First-principles data

TiCu2Ga in F-43m
functional: r²SCAN
density: 7.600 g/cm³
mean NN distance: 2.589 Å
a-axis lattice constant: 5.980 Å
shortest interatomic distance involving Cu: 2.589 Å

Ag2Hg2P2Se3S5 in P1
functional: r²SCAN
density: 5.425 g/cm³
mean NN distance: 2.241 Å
a-axis lattice constant: 6.453 Å
cell parameter along the b axis: 6.580 Å
lattice constant c: 7.758 Å
average S nearest-neighbor distance: 2.055 Å

Y2ZnAl in P4/mmm
functional: r²SCAN
density: 4.871 g/cm³
mean NN distance: 3.092 Å
a-axis lattice constant: 3.560 Å
lattice constant c: 7.270 Å
shortest interatomic distance involving Zn: 3.080 Å

HfZrSbN in P-6m2
functional: r²SCAN
density: 9.807 g/cm³
mean NN distance: 2.454 Å
a-axis lattice constant: 3.467 Å
lattice constant c: 13.19 Å
⟨d⟩ from the Sb site to its 12 NNs: 3.205 Å

W2TiC3 in I4/mmm
functional: r²SCAN
density: 12.09 g/cm³
mean NN distance: 2.114 Å
a-axis lattice constant: 3.081 Å
lattice constant c: 13.07 Å
⟨d⟩ from the W site to its 6 NNs: 2.179 Å

Nb2As in I4/mmm
functional: r²SCAN
density: 8.373 g/cm³
mean NN distance: 2.652 Å
a-axis lattice constant: 3.849 Å
lattice constant c: 13.96 Å
mean first-shell distance at the Nb site: 2.734 Å

Al6P3As2Sb in Pmm2
functional: r²SCAN
density: 3.217 g/cm³
mean NN distance: 2.431 Å
a-axis lattice constant: 4.002 Å
cell parameter along the b axis: 4.002 Å
lattice constant c: 16.97 Å
⟨d⟩ from the Al site to its 4 NNs: 2.452 Å

Y3TeS2 in P-3m1
functional: r²SCAN
density: 5.360 g/cm³
mean NN distance: 2.809 Å
a-axis lattice constant: 4.045 Å
lattice constant c: 10.02 Å
⟨d⟩ from the Y site to its 6 NNs: 2.879 Å

Ag4SnGe in P1
functional: GGA-PBEsol
density: 9.548 g/cm³
mean NN distance: 2.851 Å
mean separation ⟨d⟩ between tin and its 12 closest neighbors: 2.975 Å
mean separation ⟨d⟩ between germanium and its 12 closest neighbors: 2.944 Å

Ca2FeO3 in Immm
functional: GGA-PBEsol
density: 4.223 g/cm³
mean NN distance: 2.023 Å
a-axis lattice constant: 3.262 Å
cell parameter along the b axis: 3.697 Å
lattice constant c: 12.00 Å
⟨d⟩ from the Ca site to its 7 NNs: 2.430 Å

LiTa2NbO8 in Cm
functional: r²SCAN
density: 6.130 g/cm³
mean NN distance: 1.886 Å
a-axis lattice constant: 12.98 Å
cell parameter along the b axis: 3.843 Å
lattice constant c: 6.723 Å
β (conventional cell): 107.7 deg

dreyerite (bismuth vanadate)
functional: r²SCAN
density: 6.262 g/cm³
mean NN distance: 1.825 Å
a-axis lattice constant: 7.303 Å
lattice constant c: 6.441 Å
⟨d⟩ from the Bi site to its 8 NNs: 2.448 Å
measured: density 6.25 g/cm³ (dreyerite, X-ray), a = 7.3, c = 6.457 Å (zircon)

Sr3Ag2Mg2P4 in P-3m1
functional: GGA-PBEsol
density: 4.337 g/cm³
mean NN distance: 2.719 Å
a-axis lattice constant: 4.324 Å
lattice constant c: 15.40 Å
⟨d⟩ from the Mg site to its 4 NNs: 2.617 Å

BAl3P3As in Pmm2
functional: r²SCAN
density: 2.875 g/cm³
mean NN distance: 2.272 Å
a-axis lattice constant: 3.711 Å
cell parameter along the b axis: 3.712 Å
lattice constant c: 10.88 Å
⟨d⟩ from the B site to its 4 NNs: 2.142 Å

rock-salt AgBr in Fm-3m
functional: r²SCAN
density: 6.443 g/cm³
mean NN distance: 2.892 Å
a-axis lattice constant: 5.785 Å
⟨d⟩ from the Ag site to its 6 NNs: 2.892 Å
measured: density 6.476 g/cm³ (rock salt, single crystal, 300 K, X-ray), a = 5.77 Å (fcc)

Be2Ru in P63/mmc
functional: r²SCAN
density: 6.968 g/cm³
mean NN distance: 2.261 Å
a-axis lattice constant: 4.323 Å
lattice constant c: 7.015 Å
⟨d⟩ from the Ru site to its 16 NNs: 2.556 Å

Tl2Te5 in I4/m
functional: r²SCAN
density: 6.763 g/cm³
mean NN distance: 2.930 Å
a-axis lattice constant: 8.243 Å
lattice constant c: 7.566 Å
⟨d⟩ from the Tl site to its 4 NNs: 2.913 Å

Hf3V3C5N in P4/mmm
functional: r²SCAN
density: 9.713 g/cm³
mean NN distance: 2.168 Å
a-axis lattice constant: 3.154 Å
lattice constant c: 13.11 Å
⟨d⟩ from the Hf site to its 6 NNs: 2.215 Å

CdPbO3 in R-3
functional: r²SCAN
density: 8.720 g/cm³
mean NN distance: 2.167 Å
a-axis lattice constant: 5.679 Å
lattice constant c: 15.04 Å
⟨d⟩ from the Pb site to its 6 NNs: 2.199 Å

AlZr2Ti in P4/mmm
functional: r²SCAN
density: 5.361 g/cm³
mean NN distance: 3.015 Å
a-axis lattice constant: 3.077 Å
lattice constant c: 8.419 Å
⟨d⟩ from the Al site to its 12 NNs: 3.027 Å

inverse perovskite La3InO
functional: r²SCAN
density: 6.925 g/cm³
mean NN distance: 2.752 Å
a-axis lattice constant: 5.082 Å
⟨d⟩ from the In site to its 12 NNs: 3.594 Å
measured: a = 5.19 Å (powder)

Ti2NbV2Fe in C2/m
functional: r²SCAN
density: 6.392 g/cm³
mean NN distance: 2.580 Å
a-axis lattice constant: 8.331 Å
cell parameter along the b axis: 5.125 Å
lattice constant c: 4.917 Å
β (conventional cell): 121.0 deg

TiCuAl4 in P3m1
functional: r²SCAN
density: 3.948 g/cm³
mean NN distance: 2.714 Å
a-axis lattice constant: 2.821 Å
⟨d⟩ from the Ti site to its 12 NNs: 2.793 Å

K4Au4Se3S in Pm
functional: r²SCAN
density: 5.164 g/cm³
mean NN distance: 2.670 Å
a-axis lattice constant: 5.969 Å
cell parameter along the b axis: 6.273 Å
lattice constant c: 10.42 Å
β (conventional cell): 90.43 deg

CaMg3Te4 in Pm-3m
functional: r²SCAN
density: 4.612 g/cm³
mean NN distance: 3.039 Å
a-axis lattice constant: 6.077 Å
mean separation ⟨d⟩ between calcium and its 6 closest neighbors: 3.039 Å
mean separation ⟨d⟩ between magnesium and its 6 closest neighbors: 3.039 Å

K3TlF4 in Pm-3m
functional: r²SCAN
density: 4.204 g/cm³
mean NN distance: 2.698 Å
a-axis lattice constant: 5.396 Å
mean separation ⟨d⟩ between potassium and its 6 closest neighbors: 2.698 Å

LiCuSc2Se4 in I-42m
functional: HSE
density: 3.889 g/cm³
mean NN distance: 2.514 Å
a-axis lattice constant: 5.935 Å
lattice constant c: 11.55 Å
⟨d⟩ from the Sc site to its 4 NNs: 2.573 Å

Ba3SrGe2Te8 in Pm
functional: r²SCAN
density: 5.176 g/cm³
mean NN distance: 2.840 Å
a-axis lattice constant: 7.730 Å
cell parameter along the b axis: 7.693 Å
lattice constant c: 9.438 Å
β (conventional cell): 107.8 deg

TiZrGe2As2 in P4mm
functional: GGA-PBEsol
density: 6.950 g/cm³
mean NN distance: 2.647 Å
a-axis lattice constant: 3.588 Å
lattice constant c: 8.058 Å
⟨d⟩ from the Ti site to its 9 NNs: 2.714 Å

Hf2N2Se in P-3m1
functional: r²SCAN
density: 10.29 g/cm³
mean NN distance: 2.283 Å
a-axis lattice constant: 3.611 Å
lattice constant c: 6.631 Å
shortest interatomic distance involving Hf: 2.128 Å

Nb2Ni in I4/mcm
functional: r²SCAN
density: 8.689 g/cm³
mean NN distance: 2.565 Å
a-axis lattice constant: 6.205 Å
lattice constant c: 4.855 Å
mean separation ⟨d⟩ between niobium and its 15 closest neighbors: 2.990 Å

MoAu6Zn in P4/mmm
functional: r²SCAN
density: 16.16 g/cm³
mean NN distance: 2.865 Å
a-axis lattice constant: 4.163 Å
lattice constant c: 7.963 Å
⟨d⟩ from the Au site to its 12 NNs: 2.902 Å